r2SCAN run on Ni11Ta3Te2 (I4/mmm, #139) finished: atomic volume = 14.3 Å3/atom
r2SCAN run on Cd2MgO3 (P-3m1, #164) finished: atomic volume = 11.8 Å3/atom
r2SCAN run on La2Th2Ge3 (I213) finished: atomic volume = 28.0 Å3/atom
r2SCAN run on Al5NbTiSi (P4/mmm, #123) finished: atomic volume = 15.3 Å3/atom
r2SCAN run on TaTi5O3 (P31m, #157) finished: atomic volume = 12.3 Å3/atom
HSE06 run on Zr2Ac2O7 (Fd-3m, #227) finished: atomic volume = 15.0 Å3/atom
r2SCAN run on Pd4ScP2 (P42/mnm, #136) finished: atomic volume = 15.5 Å3/atom
r2SCAN run on TaZr4C5 (I4/m, #87) finished: atomic volume = 12.6 Å3/atom
r2SCAN run on Ni4Y3 (Cmcm, #63) finished: atomic volume = 18.1 Å3/atom
r2SCAN run on FeMoSi2 (P21, #4) finished: atomic volume = 13.0 Å3/atom
PBEsol run on BiAu17Ag9 (Imm2, #44) finished: atomic volume = 17.3 Å3/atom
r2SCAN run on Ti4Ir2N3 (P-3m1) finished: atomic volume = 11.3 Å3/atom
r2SCAN run on Ag2PdTe (Cmcm, #63) finished: atomic volume = 20.7 Å3/atom
r2SCAN run on ZnO (P42/mnm) finished: atomic volume = 12.3 Å3/atom [expt.: ZnO (P63mc): volume = 11.80 Å³/atom (diffraction)]
r²SCAN+rVV10 run on CdBeSe2 (Cc) finished: atomic volume = 21.9 Å3/atom
HSEsol run on Be2MgF6 (C2/c, #15) finished: atomic volume = 12.9 Å3/atom